| Crystal | Symmetry | System | Functional | Remark | Result | measured |
|---|---|---|---|---|---|---|
| ordered Hf₀.₂₅Ti₀.₇₅N | P4/mmm | biaxially strained by -1.5% in the (100) plane | GGA-PBE | - | c 8.528 Å; ρ 7.831 g/cm3; mean NN distance 2.085 Å; shortest bond length from Ti to its first coordination sphere 2.028 Å; maximum first-shell Ti–neighbour separation r_max 2.236 Å; (100) out-of-plane strain 0.936 % | - |
| ordered Sn₀.₅Si₀.₅O₂ | C2 | uniaxially strained by +2% along [001] | GGA-PBE | doubtful | directionally averaged hole effective mass (harmonic mean) 6.223 mₑ | - |
| KNaTa2S6 | P4/mmm | - | RPBE | doubtful | DOS within ~0.2 eV of E_F 0.320 states/eV per atom | - |
| SrCrSbO₄ | Pnma | - | PBE+U | - | largest local magnetic moment (spin contribution) 2.880 μB | - |
| RhPd | P4/mmm | uniaxially strained by -2.4% along [110] | MACE-MPA-0 (machine-learned potential) | - | lowest optical-branch frequency at the BZ center (negative for an imaginary mode) 129.2 cm⁻¹ | - |
| CaPbRu₂O₆ | P4/mmm | - | MACE-MPA-0 (machine-learned potential) | - | E_f -1.4 eV per atom | - |
| tetragonal potassium hexachlorostannate | P4/mnc | - | rSCAN | doubtful: it includes the strain energy of another functional's geometry | E_f -1.7 eV per atom | K2SnCl6 (Fm-3m): formation enthalpy -362.9 kcal/mol (single crystal) |
| ordered Na₀.₅Li₀.₅NbO₃ | R3 | P = 2 GPa | HSE06@PBE | - | calculated min. direct gap 5.130 eV | - |
| epsilon-iron monosilicide | - | +2% biaxial (111) strain at constant perpendicular cell length | r²SCAN | - | calculated energy band gap 0.3 eV | unstrained FeSi (P213): band gap 0.06 eV (electrical transport) |
| Ag₂CuAl | P4/mmm | P = 4 GPa | GGA-PBEsol | - | lowest optical-branch frequency at the BZ center (negative for an imaginary mode) 104.0 cm⁻¹ | - |
| Zn₇S₂Se₅ | R3m | - | SevenNet-l3i5 (machine-learned potential) | - | cell volume per atom 23 Å³ per atom | - |
| WMoS2Se2 | P-6m2 | - | optB88-vdW | - | directionally averaged hole effective mass (harmonic mean) 0.823 mₑ | - |
| Fe3Co2Ni | Cmmm | +1.5% uniaxial strain along [100] | EAM (force field) | doubtful: it relaxed to a cell whose proportions differ from the given one's by over 8% | total energy per atom referenced to zero strain 1.144 meV atom⁻¹; uniaxial stress (tension positive) 2.206 GPa | - |
| ordered Ga₀.₅Al₀.₅P | P3m1 | uniaxially strained by -0.8% along [0001] | r²SCAN | - | directionally averaged hole effective mass (harmonic mean) 0.361 mₑ | - |
| CeFeCoGe₂ | I4̄m2 | - | PET-OMat-S (machine-learned potential) | - | E_f -0.5 eV per atom | - |
| W3MoSi8 | C2/m | - | GGA-PBEsol | - | shortest bond length from Si to its first coordination sphere 2.580 Å; maximum first-shell Si–neighbour separation r_max 2.626 Å | - |
| zinc-blende boron phosphide | - | - | AM05 | - | bulk modulus B 167 GPa | bulk modulus 172 GPa |
| 1T-hafnium diselenide | P3̄m1 | - | PET-OMAD-S+D3(BJ) (machine-learned potential) | - | cell volume per atom 23 Å³ per atom | - |
| NaGaZr₂O₆ | P4/mmm | - | GGA-PBEsol | - | ρ 4.538 g/cm3; mean NN distance 2.194 Å; unit-cell parameter a 4.073 Å; c 8.188 Å; mean distance d_avg of the 12 nearest atoms from the Ga site 2.744 Å | - |
| Au₅Bi | R32 | - | r2SCAN+D3(BJ) | doubtful: it includes the strain energy of another functional's geometry | E_f 0.1 eV per atom | - |
| ordered MnS₀.₅Te₀.₅ | Cm | - | GGA-PBE | doubtful | DOS within ~0.2 eV of E_F 0.358 states/eV per atom; spin polarization P close to the Fermi level -34.50 % | - |
| Lu₂Pd₂Pb | P4/mbm | - | LDA | - | DOS within ~0.2 eV of E_F 0.536 states/eV per atom | - |
| ScGaAs₂O₈ | P4̄ | - | GGA-PBEsol | - | lowest optical-branch frequency at the BZ center (negative for an imaginary mode) 24.49 cm⁻¹ | - |
| Au2Cu2InSb | I4mm | - | r²SCAN | - | E_f -0.1 eV per atom | - |
| CGe₄Si₇ | Cm | - | SevenNet-0 (machine-learned potential) | - | isotropic shear modulus μ (Hill approximation) 31.78 GPa; Young's modulus (Voigt–Reuss–Hill average) 83.64 GPa; Poisson's ratio (Voigt–Reuss–Hill average) 0.316; empirically predicted hardness H_V 4.799 GPa; polycrystalline longitudinal elastic wave velocity v_l 5.763 km/s; polycrystalline transverse sound velocity 2.989 km/s | - |
| Ga₅AlAs₆ | Cm | biaxially strained by +0.75% in the (001) plane | GFN1-xTB (tight binding) | - | cell volume per atom 24 Å³ per atom | - |
| L12 scandium trialuminide | - | lattice fixed to that of ScGa₃ | LDA | - | DOS within ~0.2 eV of E_F 0.290 states/eV per atom | - |
| ordered Hf₀.₇₅Ti₀.₂₅C | Pm3̄m | - | GGA-PBEsol | - | cell volume per atom 12 Å³ per atom | - |
| Ti3Pt2CuAl6 | Imm2 | - | EAM (force field) | - | bulk modulus B 120 GPa | - |
| FeMnF₄ | Cmmm | - | SevenNet-0 (machine-learned potential) | - | cell volume per atom 13 Å³ per atom | - |
| ordered LiGa₀.₅Al₀.₅O₂ | C2/m | biaxially strained by +1.5% in the (010) plane | GGA-PBEsol | - | directionally averaged hole effective mass (harmonic mean) 1.138 mₑ; total energy per atom referenced to zero strain 3.264 meV atom⁻¹; ⟨σ_∥⟩ (tension positive) 4.460 GPa | - |
| ordered W₀.₅Mo₀.₅S₂ | P6̄m2 | biaxially strained by -3% in the (0001) plane | PBE+D3(BJ) | without LO-TO splitting | maximum zone-center phonon frequency (no LO-TO splitting) 478 cm⁻¹ | - |